{"compound": "Sc2ZrAl5", "space_group": "I4/mmm", "method": "DFT (r2SCAN)", "a [Å]": 4.104, "cell parameter along the c axis [Å]": 17.19}
{"compound": "CdPdCe", "space_group": "P-62m", "method": "DFT (PBEsol)", "a [Å]": 7.532, "cell parameter along the c axis [Å]": 3.983, "mass density [g/cm3]": 9.138, "mean nearest-neighbour distance [Å]": 2.867, "shortest interatomic contact [Å]": 2.746, "experiment": "a = 7.681 Å"}
{"compound": "HgK2Rb2P2", "space_group": "R-3m", "system": "As_{P} center, 1/8 substitution", "method": "DFT (r2SCAN)", "a [Å]": 5.747, "cell parameter along the c axis [Å]": 28.17, "mean nearest-neighbor distance d_NN of the dopant site [Å]": 2.485, "lattice volume change on a per-atom basis [%]": 0.835}
{"compound": "Ga2CuNiIr4", "space_group": "P4/mmm", "method": "DFT (PBEsol)", "a [Å]": 4.199, "cell parameter along the c axis [Å]": 5.948}
{"compound": "InGaWO6", "space_group": "P-421m", "system": "Zn substituting for Ga, 1 in 4", "method": "DFT (r2SCAN)", "a [Å]": 4.711, "cell parameter along the c axis [Å]": 9.268, "mean distance between the dopant and its 6 nearest neighbours [Å]": 2.080, "lattice volume change on a per-atom basis [%]": 1.067}
{"compound": "SnAlCo4Mn2", "space_group": "C2/m", "method": "DFT (PBEsol)", "a [Å]": 7.052, "cell parameter along the b axis [Å]": 4.072, "cell parameter along the c axis [Å]": 7.085, "mass density [g/cm3]": 8.501, "mean nearest-neighbour distance [Å]": 2.421, "mean bond length at the Sn site for 8-fold coordination [Å]": 2.533}
{"compound": "rock-salt ScS", "space_group": "Fm-3m", "system": "K substituting for Sc, 1 in 16", "method": "DFT (r2SCAN)", "a [Å]": 5.269, "mean distance between the dopant and its 6 nearest neighbours [Å]": 2.761, "lattice volume change on a per-atom basis [%]": 2.944}
{"compound": "Co2HfSi2", "space_group": "I4/mmm", "system": "Mn substituting for Co, 1 in 10", "method": "DFT (r2SCAN)", "a [Å]": 3.727, "cell parameter along the c axis [Å]": 9.474, "mean distance between the dopant and its 4 nearest neighbours [Å]": 2.218, "lattice volume change on a per-atom basis [%]": 0.708}
{"compound": "Al5P2Sb3", "space_group": "I-4m2", "system": "As_{P} center, 1/10 substitution", "method": "DFT (r2SCAN)", "a [Å]": 4.170, "cell parameter along the c axis [Å]": 29.55, "mean distance between the dopant and its 4 nearest neighbours [Å]": 2.516, "lattice volume change on a per-atom basis [%]": 0.431}
{"compound": "CuCo5Ti6", "space_group": "Immm", "system": "Zn_{Co} center (site 2 of 3), 1/10 substitution", "method": "DFT (r2SCAN)", "a [Å]": 4.268, "cell parameter along the b axis [Å]": 6.025, "cell parameter along the c axis [Å]": 12.80, "mean distance between the dopant and its 8 nearest neighbours [Å]": 2.651, "lattice volume change on a per-atom basis [%]": 1.357}
{"compound": "Al2V", "space_group": "Fddd", "system": "Zn_{Al} center (next to 8 Al and 4 V), 1/32 substitution", "method": "DFT (r2SCAN)", "a [Å]": 5.395, "cell parameter along the b axis [Å]": 5.395, "cell parameter along the c axis [Å]": 23.65, "mean distance between the dopant and its 12 nearest neighbours [Å]": 2.710, "lattice volume change on a per-atom basis [%]": -0.239}
{"compound": "Ni9CeSi2", "space_group": "I41/amd", "system": "Pt_{Ni} center (12-fold site), 1/18 substitution", "method": "DFT (r2SCAN)", "a [Å]": 9.761, "cell parameter along the c axis [Å]": 6.162, "mean distance between the dopant and its 12 nearest neighbours [Å]": 2.624, "lattice volume change on a per-atom basis [%]": 1.747}